First-principles data

| Compound | Symmetry | System | Functional | Result | observed |
|---|---|---|---|---|---|
| NiCo2RuSi8 | P4/mmm | - | r2SCAN | a 5.346 angstrom; c 5.545 angstrom; density ρ 5.264 g/cc; mean nearest-neighbour distance 2.317 angstrom; shortest Ni nearest-neighbour distance 2.365 angstrom; d_max from Ni to its first coordination shell 2.365 angstrom | - |
| KAgSe | P63/mmc | - | HSE06 | a 4.548 angstrom; c 9.379 angstrom; density ρ 4.467 g/cc; mean nearest-neighbour distance 2.924 angstrom | KAgSe (PbFCl type, P4/nmm): density 4.84 g/cm³ (X-ray density, X-ray diffraction) |
| B3N2P | I-4m2 | -0.8% uniaxial strain along [110] | r2SCAN | a 2.776 angstrom; c 11.88 angstrom; density ρ 3.316 g/cc; mean nearest-neighbour distance 1.673 angstrom; shortest B nearest-neighbour distance 1.633 angstrom; d_max from B to its first coordination shell 1.639 angstrom | - |
| Bi2O2Te | I4/mmm | - | r2SCAN | a 3.989 angstrom; c 12.79 angstrom; density ρ 9.426 g/cc; mean nearest-neighbour distance 2.561 angstrom; shortest O nearest-neighbour distance 2.341 angstrom; d_max from O to its first coordination shell 2.341 angstrom | a = 3.98, c = 12.7 Å (tetragonal layered) |
| RbICl | P-1 | - | r2SCAN | a 4.625 angstrom; lattice parameter b 4.648 angstrom; c 11.81 angstrom; density ρ 3.311 g/cc; mean nearest-neighbour distance 3.041 angstrom; average distance from Cl to its 6 nearest neighbors 3.266 angstrom | - |
| MoTaAs2 | Imm2 | -1% biaxial strain in the (100) plane | r2SCAN | a 3.403 angstrom; lattice parameter b 3.394 angstrom; c 11.47 angstrom; density ρ 10.70 g/cc; mean nearest-neighbour distance 2.571 angstrom; shortest As nearest-neighbour distance 2.563 angstrom | - |
| TiCs2Se3 | Cmcm | +1% biaxial strain in the (010) plane | HSE06 | a 13.26 angstrom; lattice parameter b 9.393 angstrom; c 6.939 angstrom; density ρ 4.232 g/cc; mean nearest-neighbour distance 2.837 angstrom; shortest Se nearest-neighbour distance 2.341 angstrom | - |
| Si2GeSn | R3m | +2.4% biaxial strain in the (0001) plane | r2SCAN | a 4.172 angstrom; c 19.96 angstrom; density ρ 4.100 g/cc; mean nearest-neighbour distance 2.473 angstrom; shortest Sn nearest-neighbour distance 2.594 angstrom; d_max from Sn to its first coordination shell 2.607 angstrom | - |
| Al4N2PSb | Pm | +1.5% uniaxial strain along [001] | PBEsol | a 5.784 angstrom; lattice parameter b 3.506 angstrom; c 6.395 angstrom; density ρ 3.697 g/cc; mean nearest-neighbour distance 2.066 angstrom; shortest Sb nearest-neighbour distance 2.587 angstrom | - |
| Hg2Zn3CdS5Se | Cm | +2.4% biaxial strain in the (001) plane | HSE06 | a 18.15 angstrom; lattice parameter b 4.107 angstrom; c 7.910 angstrom; density ρ 5.499 g/cc; mean nearest-neighbour distance 2.452 angstrom; shortest Hg nearest-neighbour distance 2.542 angstrom | - |
| Cd3MgS2Se2 | R3m | - | HSE06 | a 3.899 angstrom; c 38.24 angstrom; density ρ 5.775 g/cc; mean nearest-neighbour distance 2.735 angstrom; shortest S nearest-neighbour distance 2.659 angstrom; d_max from S to its first coordination shell 2.757 angstrom | - |
| MgPt6Al | P4/mmm | - | r2SCAN | a 3.911 angstrom; c 7.807 angstrom; density ρ 16.99 g/cc; mean nearest-neighbour distance 2.741 angstrom | - |
| PtSSe | P2/m | - | r2SCAN+D3(BJ) | a 5.247 angstrom; lattice parameter b 3.628 angstrom; c 6.288 angstrom; density ρ 8.493 g/cc; mean nearest-neighbour distance 2.426 angstrom; average distance from S to its 3 nearest neighbors 2.392 angstrom | - |
| Ga5As4Sb | Imm2 | - | r2SCAN | a 4.078 angstrom; lattice parameter b 20.37 angstrom; c 5.751 angstrom; density ρ 5.353 g/cc; mean nearest-neighbour distance 2.471 angstrom | - |
| anti-ThCr2Si2-type BiGd2O2 | - | +1% biaxial strain in the (001) plane | PBEsol | a 3.910 angstrom; c 13.39 angstrom; density ρ 9.011 g/cc; mean nearest-neighbour distance 2.511 angstrom; shortest Gd nearest-neighbour distance 2.250 angstrom; d_max from Gd to its first coordination shell 2.250 angstrom | unstrained BiGd2O2 (I4/mmm): a = 3.918 Å (powder) |
| Zr2SnS2Se4 | P3m1 | - | r2SCAN+D3(BJ) | a 3.754 angstrom; c 18.24 angstrom; density ρ 5.081 g/cc; mean nearest-neighbour distance 2.640 angstrom; shortest S nearest-neighbour distance 2.565 angstrom; d_max from S to its first coordination shell 2.601 angstrom | - |
| V3Cu | Cmmm | - | r2SCAN | a 3.086 angstrom; lattice parameter b 3.908 angstrom; c 8.499 angstrom; density ρ 7.011 g/cc; mean nearest-neighbour distance 2.490 angstrom | - |
| La2MgN2 | Fmmm | - | r2SCAN | a 5.321 angstrom; lattice parameter b 5.325 angstrom; c 13.77 angstrom; density ρ 5.620 g/cc; mean nearest-neighbour distance 2.322 angstrom; average distance from Mg to its 2 nearest neighbors 2.225 angstrom | - |
| Al3Ga2As5 | Cm | at 2 GPa | PBEsol | a 13.18 angstrom; lattice parameter b 3.976 angstrom; c 9.732 angstrom; density ρ 4.454 g/cc; mean nearest-neighbour distance 2.432 angstrom; shortest As nearest-neighbour distance 2.429 angstrom | - |
| AlGaS3 | Cc | +1.5% uniaxial strain along [001] | r2SCAN | a 11.31 angstrom; lattice parameter b 6.450 angstrom; c 7.145 angstrom; density ρ 2.897 g/cc; mean nearest-neighbour distance 2.234 angstrom; shortest S nearest-neighbour distance 2.185 angstrom | - |
| Cd2MgS3 | P3m1 | +1.2% biaxial strain in the (0001) plane | PBEsol | a 4.135 angstrom; c 9.867 angstrom; density ρ 3.925 g/cc; mean nearest-neighbour distance 2.494 angstrom; shortest Cd nearest-neighbour distance 2.528 angstrom; d_max from Cd to its first coordination shell 2.534 angstrom | - |
| B11 TiAu | P4/nmm | +2.4% uniaxial strain along [001] | r2SCAN | a 3.296 angstrom; c 6.233 angstrom; density ρ 12.01 g/cc; mean nearest-neighbour distance 2.719 angstrom; shortest Ti nearest-neighbour distance 2.719 angstrom; d_max from Ti to its first coordination shell 3.296 angstrom | unstrained TiAu (TiCu type (B11), P4/nmm): a = 3.33 Å (room-temperature phase) |
| wurtzite AlSb | - | - | r2SCAN | a 4.359 angstrom; c 7.183 angstrom; density ρ 4.179 g/cc; mean nearest-neighbour distance 2.675 angstrom; shortest Sb nearest-neighbour distance 2.675 angstrom; d_max from Sb to its first coordination shell 2.685 angstrom | AlSb (cubic, F-43m): density 4.26 g/cm³ (298 K) |
| WZnSe4 | C2/c | at 1.5 GPa | rVV10 | a 7.843 angstrom; lattice parameter b 16.91 angstrom; c 5.819 angstrom; density ρ 6.319 g/cc; mean nearest-neighbour distance 2.442 angstrom; shortest Se nearest-neighbour distance 2.385 angstrom | - |